Simulation summary

Formula & Symmetry & Theory & Remark & Net magnetic moment [μB/atom] & expt. \\
\hline
TiRe$_{3}$B$_{2}$ & Fmm2, #42 & r2SCAN & - & 0.00 & - \\
Li$_{2}$SO$_{4}$·H$_{2}$O & P2$_{1}$, #4 & PBE & - & 0.00 & - \\
BaTaSe$_{3}$ & P6$_{3}$/mmc, #194 & r2SCAN+rVV10 & - & 0.00 & - \\
Na$_{2}$CaS$_{2}$ & Pbcn, #60 & r2SCAN+rVV10 & - & 0.00 & - \\
Pb$_{2}$ZnF$_{6}$ & Imm2, #44 & HSE06 & - & 0.00 & - \\
MgHfS3 & R-3 & r2SCAN+D3 & - & 0.00 & - \\
MnHfTa$_{2}$O$_{6}$ & Imm2, #44 & r2SCAN+U & the magnetic order is undecided & 0.50 & - \\
Th2MnAl4 & Cmcm & PBE & - & 0.00 & - \\
RbCrCl$_{3}$ & C2/c, #15 & r2SCAN+U+rVV10 & - & 0.00 & - \\
EuCuScTe$_{3}$ & Cmcm, #63 & r2SCAN+rVV10 & - & 1.17 & - \\
Li$_{2}$Pd$_{5}$F$_{12}$ & R$\bar{3}$, #148 & r2SCAN & - & 0.00 & - \\
Cr$_{7}$V$_{3}$O$_{16}$ & P1, #1 & r2SCAN+U & the magnetic order is undecided & 0.27 & - \\
silver chromium diselenide & Fd$\bar{3}$m, #227 & PBE & - & 0.75 & AgCrSe2 (hexagonal delafossite-type, polar R3m): saturation moment per atom 0.7 μB (single crystal, in a saturating field, pulsed-field magnetization) \\
barium cadmium tantalate & P$\bar{3}$m1, #164 & HSE06 & - & 0.00 & - \\
Y$_{2}$Pd$_{2}$Pb & P4/mbm, #127 & r2SCAN & - & 0.00 & - \\
diantimony trisulfide & P2$_{1}$/m, #11 & r2SCAN+rVV10 & - & 0.00 & - \\
Ti$_{3}$Fe$_{2}$Al$_{3}$ & P4/mmm, #123 & PBE & - & 0.00 & - \\
FeNiB & Ima2, #46 & r2SCAN & - & 0.92 & - \\
Sr2AuBi & Fm-3m & r2SCAN & - & 0.00 & - \\
CaAu$_{2}$Sn$_{2}$ & P4/nmm, #129 & r2SCAN & - & 0.00 & - \\
molybdenum(III) chloride & P$\bar{3}$1c, #163 & r2SCAN+U+rVV10 & - & 0.00 & - \\
NaAgAs & Cmcm, #63 & r2SCAN & - & 0.00 & - \\
Ba2CuSbO6 & P4/mmm & r2SCAN & - & 0.00 & - \\
Ti2NiCu & Pmma & PBE & - & 0.00 & - \\
NH$_{4}$H$_{2}$PCl$_{2}$ & C2/m, #12 & r2SCAN+D4 & - & 0.00 & - \\
Tm$_{4}$SeS$_{5}$ & P1, #1 & r2SCAN & 4f moments left out & 0.00 & - \\
Ra2FeO4 & C2/m & r2SCAN & - & 0.00 & - \\
Tl$_{4}$TiO$_{4}$ & Cm, #8 & HSE06 & - & 0.00 & - \\
MgTcGe$_{4}$ & I4/mcm, #140 & r2SCAN & - & 0.00 & - \\
V2O5 & Pnma & r2SCAN+rVV10 & - & 0.00 & - \\
BaPdS$_{2}$ & Cmcm, #63 & rev-vdW-DF2 & - & 0.00 & - \\
CeGd$_{2}$As$_{3}$ & P$\bar{3}$m1, #164 & r2SCAN & the magnetic order is undecided & 0.00 & - \\